Calculated properties

## Ga5AlN6 (gallium aluminum nitride) in P3m1, no. 156, -2.4% biaxial strain parallel to (10-10)
DFT-PBE results
cell volume per atom: 11 Å3/atom

## K2SnTe3 (potassium tin telluride) in Cmce, no. 64
DFT-PBE results
cell volume per atom: 38 Å3/atom
experiment: volume 36.01 Å³/atom (170 K, diffraction)